First-principles data

Br$_6$Ge$_2$Pb, neutral V$_\text{Br}$ (next to 2 Ge and 1 Pb) in a sheet, 27-atom supercell; DFT (LDA); calculated width of the largest electronic gap close to E$_F$ 1.452 eV; calculated HOMO-LUMO gap 0.000 eV
Cu$_4$In$_2$SbSn (Pm); DFT (PBEsol); enthalpy of formation 0.03 eV/atom
Mn$_2$Zn$_5$ (C2/c); PET-OMat-S (machine-learned potential) (remark: not the ground state); compression modulus 77 GPa
Co$_3$NiS$_4$Se$_4$ (C2/m); r²SCAN+rVV10; mean nearest-neighbour (NN) distance of selenium for a coordination number of 3 2.360 Å; mean nearest-neighbour (NN) distance of sulfur for a coordination number of 3 2.238 Å
TaSnSSe3 (P3m1); r²SCAN+D3(BJ); unit-cell edge length a 3.632 Å; c-axis length 12.30 Å
Bi$_2$MgO$_6$ (P4$_2$/mnm), Te$_\text{Bi}$, 1-in-8 replacement; hybrid DFT (HSE06); calculated width of the largest electronic gap close to E$_F$ 0.769 eV; calculated HOMO-LUMO gap 0.000 eV [expt.: undoped Bi2MgO6 (trirutile, P42/mnm): band gap 1.66 eV (powder, UV-Vis diffuse reflectance)]
AuMn$_6$NiTa$_4$ (P$\bar{3}$m1); MACE-MPA-0 (machine-learned potential); transverse sound velocity v$_t$ of the polycrystalline aggregate 2.145 km/s; Debye temperature from elastic wave velocities 300.9 K
In$_3$Pt$_2$ (P$\bar{3}$m1), Hg$_\text{In}$ (11-fold site), 1-in-18 replacement; MS-PBEl; mean density of states in a window of roughly ±0.4 eV centred on E$_F$ 0.241 states/eV per atom